First-principles data

Compound  Space group  Case  Method  Calculated band gap [eV]  expt.
orthorhombic perovskite TiBaO3  -  sheared by +5.4% between the [001] and [010] axes  WC  1.93  TiBaO3 (P4mm): band gap = 3.2 eV (undoped)
SnZnAl2N4  Pm  fixed Sc2ZnSnN4 cell  LDA  0.71  -
PdSe2  P63/mmc  -  HSE12  0.00  PdSe2 (layered pentagonal, Pbca): band gap = 0.5 eV (optical transmission and reflection)
Zn3MgSe3Te  Imm2  -  GW (G₀W₀@r²SCAN)  2.24  -
BiCaSbB2O7  R3  -  HSE06  3.66  -
ZnAg2Pt6  Fmmm  (001) plane strained biaxially by +3.6%  HSE06  0.00  -
Na2SrSe2  P-3m1  +2% biaxial strain in the (11-20) plane  r²SCAN0  4.20  -
AlIn3Sb4  Fmm2  -  SCAN0  1.43  -
ScInB2N4  P3m1  fixed InAlB2N4 cell  HSE06  2.72  -
MgAgAs-type PtTiGe  -  +1.5% [110] uniaxial strain  TASK  1.13  -
SnTeS4  P-1  -  GW (G₀W₀@r²SCAN)  1.52  -
Ge5Se2I6  C2/m  -  HSE06  1.56  -